Pb3Sn2TiO9 (Pm) was studied in HSE03, where its calculated bandgap equals 2.85 eV.
Within PBEsol, a sheet of Si3C5 (remark: doubtful) is found to have a VBM depth below vacuum of 4.83 eV.
FeCoNi (Imm2) (+3% strain applied along the [010] axis) was studied in MEAM (force field), where its ΔE vs. the undeformed cell equals 3.825 meV/atom and its longitudinal stress in uniaxial tension (+) or compression (−) equals 3.727 GPa.
antiperovskite Gd3AlC (+1% (001) biaxial strain, out-of-plane dimension fixed) was studied in PBE, where its net spin moment equals 4.25 Bohr magnetons per atom.
PbVCrO4 (Pnma) was studied in PBE+U, where its maximum site-projected spin moment equals 3.000 μB.
SrCa3Mn4O12 (Pm) was studied in r²SCAN, where its net spin moment equals 0.60 Bohr magnetons per atom.
L12 Pt3Fe (Pm-3m) was studied in PBEsol, where its electronic DOS in a window of about ±0.2 eV centered on the Fermi energy equals 1.091 states/eV per atom, its average band velocity magnitude at EF equals 3.216 10⁵ m/s, its spin polarisation in the vicinity of the Fermi level equals -37.81 % and its maximum site-projected spin moment equals 3.276 μB. When it is measured, the ordered moment is 3.3 μB (for Fe).
Within PBEsol, orthorhombic tungsten diphosphide is found to have a lattice constant a of 3.151 angstrom, a b-axis length of 11.14 angstrom, a c-axis lattice parameter of 4.956 angstrom, a density of 9.386 g/cc, a ⟨dNN⟩ of 2.265 angstrom and a min. P–1NN distance of 2.160 angstrom. Experiment gives WP2 (Cmc21) a = 3.164, c = 4.98 Å (orthorhombic Cmc2_1, powder X-ray diffraction, on the paper's own axes) and a density of 9.17 g/cm³ (MoP2 type).
ZrTiSi4 (C2/m) (+1% biaxial strain in the (010) plane) was studied in PET-MAD-S 1.6 (machine-learned potential), where its ΔE vs. the undeformed cell equals 2.104 meV/atom and its mean in-plane normal stress in the tension-positive convention equals 2.151 GPa.
Within PBE, Co2InGe6 (P4/mbm) is found to have a lattice constant a of 6.101 angstrom and a c-axis lattice parameter of 8.207 angstrom.
YAg3Si2 (P6/mmm) was studied in MACE-MPA-0 (machine-learned potential), where its G_VRH equals 33.45 GPa, its modulus of elasticity (Hill average) equals 89.26 GPa, its elastic tensor component C11 equals 135.8 GPa, its elastic tensor component C12 equals 74.01 GPa, its elastic tensor component C13 equals 62.65 GPa and its elastic tensor component C33 equals 138.1 GPa.
Au2AgGe (P-6m2) was studied in PBE+D3(BJ), where its electronic DOS in a window of about ±0.2 eV centered on the Fermi energy equals 0.448 states/eV per atom and its average band velocity magnitude at EF equals 8.186 10⁵ m/s.
Within MACE-MPA-0+D3(BJ) (machine-learned potential), ZnGeN2 (zinc germanium dinitride) (R3m) (+1% strain applied along the [0001] axis) is found to have a ΔE vs. the undeformed cell of 1.025 meV/atom and a longitudinal stress in uniaxial tension (+) or compression (−) of 2.783 GPa.
Within revPBE, NiFe (Pm-3m) (pressure: 2.5 GPa) is found to have a net spin moment of 1.75 Bohr magnetons per atom. Experimentally, Fe0.5Ni0.5 (alloy, Fm-3m) at ambient pressure has a saturation moment per atom of 1.65 μB (magnetisation).
Li8SnO6 (octalithium stannate) (R-3) (biaxial ε∥ = +2%, (10-10) plane) was studied in PBEsol, where its cell volume per atom equals 9.0 A^3/atom. In the lab, unstrained Li8SnO6 (R-3) shows a volume of 8.77 Å³/atom (diffraction).
Ba2Mn3F10 (C2/m) was studied in r²SCAN, where its net spin moment equals 0.00 Bohr magnetons per atom.
Within PBE+D3(BJ), 2H-tungsten(IV) selenide (pressure: 1 GPa) is found to have a calculated lowest direct band-gap energy E_dir of 1.590 eV. Experiment gives WSe2 (2H, P63/mmc) at ambient pressure a smallest direct gap of 1.78 eV (single crystal, 117 K, A exciton series limit, n = 2 to 5, thickness above 200 nm, exciton absorption series).
EuNd2Mn11B4 (P6/mmm) was studied in PBE+U, where its cell volume per atom equals 13.6 A^3/atom.
Within PBEsol, Cu2InAlO5 (P6_3/mmc) is found to have a net spin moment of 0.21 Bohr magnetons per atom.
Within PBEsol, KP2 (Fd-3m) is found to have a cell volume per atom of 19.4 A^3/atom.
Within PBEsol, LiZn (Pm-3m) is found to have an electronic DOS in a window of about ±0.2 eV centered on the Fermi energy of 0.305 states/eV per atom.
Cr2SeTe (P4mm) was studied in PBEsol, where its net spin moment equals 0.18 Bohr magnetons per atom.
Within PBEsol, CoCu3Al3 (Imm2) is found to have a longest Co bond length in the first coordination shell of 2.778 angstrom.
Within GFN1-xTB (tight binding), HfSi3C4 (P3m1) (remark: doubtful) is found to have a hole effective mass mh* harmonically averaged over directions of 2.367 mₑ.